Simulation summary

rutile stannic oxide by rigid-ion Morse (force field) (remark: without LO-TO splitting) => top optical phonon 857 cm⁻¹ [observed: highest zone-centre phonon = 779.5 cm⁻¹ (rutile, powder, 80 K, Raman spectroscopy)]
trigonal AlGa3N3P in P3m1 by r²SCAN => density of states within about 0.2 eV of the Fermi level 0.042 states/eV per atom
tetragonal Ga5PAs4 in I-4 by WC => energy of formation -0.32 eV per atom
Ti3Ta3Al2C4 in P-3m1, +1.6% biaxial strain in the (11-20) plane by MACE-MPA-0 (machine-learned potential) => energy relative to the unstrained cell 7.660 meV/atom, mean in-plane stress, positive in tension 5.782 GPa
cubic lanthanum monotelluride (LaTe) in Fm-3m, lattice fixed to that of InTe by r²SCAN => calculated band gap 0.00 eV [observed: unstrained LaTe (NaCl type, Fm-3m): band gap = 0 eV (a metal, no gap)]
tetragonal MgLaSi in I41md, lattice fixed to that of LaAlSi by LAK => density of states within about 0.2 eV of the Fermi level 0.740 states/eV per atom
antiperovskite InTi3N, at a pressure of 1.5 GPa by SevenNet-0 (machine-learned potential) => volume 14.7 Å³ per atom
LaLuTe6, two-dimensional structure by DFT-LDA => density of states within about 0.2 eV of the Fermi level 0.251 states/eV per atom
MgSnO2, two-dimensional structure by PBE+D3 (remark: doubtful) => electron affinity 0.79 eV
ZrNbSi4 in C2/m by SevenNet-0 (machine-learned potential) => volume 16.0 Å³ per atom
rhombohedral Al2YSc4N7 in R3m, at a pressure of 8 GPa by GGA-PBE => lattice constant a 3.122 Å, lattice constant c 53.24 Å, density 4.665 g/cm³, mean distance to the nearest neighbour 2.183 Å, shortest distance from Al to its first shell of neighbours 2.116 Å, longest distance from Al to its first shell of neighbours 2.119 Å
tetragonal VNaO2S in P4/mmm, lattice fixed to that of NaTaO2S by GGA-PBEsol (remark: without LO-TO splitting) => top optical phonon 408 cm⁻¹